First-principles data

## NaAu2PO4 (I-42m, No. 121)
DFT (PBEsol) results
volume: 13 Å³ per atom

## AuSbSe (C2/m), at 4 GPa
DFT (PBEsol) results
volume: 23 Å³ per atom

## Fe4TiSi3 (P4/mmm, No. 123), (001) in-plane biaxial strain of +2%
r2SCAN meta-GGA results
volume: 11 Å³ per atom

## InAl2C (P63/mmc)
r2SCAN+D4 results
volume: 15 Å³ per atom

## Ti4Co (Ibam, No. 72)
r2SCAN meta-GGA results
volume: 16 Å³ per atom

## C6At6 (P2_1/c, No. 14)
PET-MAD-S 1.6+D3(BJ) (machine-learned potential) results
volume: 27 Å³ per atom

## α-ThSi2-type lanthanum disilicide (I4_1/amd, No. 141)
DFT (PBEsol) results
volume: 21 Å³ per atom

## TiSn3S8 (R-3m, No. 166), (11-20) in-plane biaxial strain of +2%
DFT (PBEsol) results
volume: 23 Å³ per atom

## MoSeTe (P6_3mc, No. 186)
rev-vdW-DF2 results
volume: 23 Å³ per atom

## C4H9N5 (C2/c, No. 15), (001) in-plane biaxial strain of -0.5%
optB88-vdW results
volume: 8 Å³ per atom
experiment: unstrained C4H9N5 (C2/c): volume = 8.69 Å³/atom (150 K, diffraction)

## ScNi (Pm-3m, No. 221)
SCAN results
volume: 15 Å³ per atom
experiment: volume = 15.94 Å³/atom (diffraction)

## VCo2Ga (Fm-3m)
DFT-LDA results
volume: 11 Å³ per atom
experiment: volume = 12.08 Å³/atom (diffraction)

## In5Al3As4Sb4 (R3m, No. 160)
r2SCAN+D3(BJ)-ATM+SOC results
volume: 29 Å³ per atom

## SnTiVN4 (Cmc2_1, No. 36)
GFN1-xTB (tight binding) results
remark: doubtful: it relaxed to a cell whose proportions differ from the given one's by over 8%
volume: 8 Å³ per atom

## Y4AuAsSe2 (Cmmm, No. 65)
PET-OMAD-S (machine-learned potential) results
volume: 24 Å³ per atom

## C2HgN2O2 (C2/m)
r2SCAN+D4 results
volume: 15 Å³ per atom

## Hf2NbMo3 (R-3m, No. 166)
DFT (PBEsol) results
volume: 18 Å³ per atom

## Ba5Ga5Sn (P-6m2, No. 187), (0001) in-plane biaxial strain of -2.4%
PET-OMat-S (machine-learned potential) results
volume: 31 Å³ per atom

## Ba4Hf3RuO12 (P4/mmm, No. 123)
DFT (PBEsol) results
remark: doubtful
volume: 14 Å³ per atom

## As4SO7 (P-1, No. 2), under an applied pressure of 6 GPa
r2SCAN+D3(BJ) results
volume: 13 Å³ per atom

## ScAsTe (P4/nmm, No. 129)
r2SCAN meta-GGA results
volume: 22 Å³ per atom

## Y5Cu4Ga (P4/mmm, No. 123), ε_[001] = -2.4%, uniaxial
DFT (PBEsol) results
volume: 20 Å³ per atom

## Mn2Fe5Co (P3m1, No. 156)
MEAM (force field) results
volume: 12 Å³ per atom

## C10H8Br2Cl2N2Pd (P-1, No. 2), under an applied pressure of 1 GPa
r2SCAN+D3(BJ) results
volume: 13 Å³ per atom
experiment: C10H8Br2Cl2N2Pd (P-1) at ambient pressure: volume = 14.00 Å³/atom (150 K, diffraction)

## In2GeS4 (I-4m2)
PET-OMat-S (machine-learned potential) results
volume: 22 Å³ per atom

## NiIn4Ag (P4/mmm, No. 123), (001) in-plane biaxial strain of +0.5%
DFT (PBEsol) results
volume: 20 Å³ per atom

## BaSr2Ti3O9 (P4/mmm, No. 123), (100) in-plane biaxial strain of +3%
DFT (PBEsol) results
volume: 13 Å³ per atom

## orthorhombic tridymite (silica) (C222_1, No. 20), (010) in-plane biaxial strain of +0.8%
r2SCAN meta-GGA results
volume: 15 Å³ per atom
experiment: unstrained SiO2 (C2221): volume = 15.08 Å³/atom (diffraction)

## AcLaTl2Te3Se (C2/m, No. 12), (001) in-plane biaxial strain of -1%
PET-OMat-S (machine-learned potential) results
volume: 38 Å³ per atom

## USn (R-3m, No. 166), ε_[0001] = +1.6%, uniaxial
DFT (PBEsol) results
volume: 23 Å³ per atom

## BAl3PSb3 (R3m, No. 160)
PET-OMAD-S (machine-learned potential) results
volume: 24 Å³ per atom

## Cs4Ca4AsPSb2 (Aem2, No. 39)
PET-OMAD-S (machine-learned potential) results
volume: 38 Å³ per atom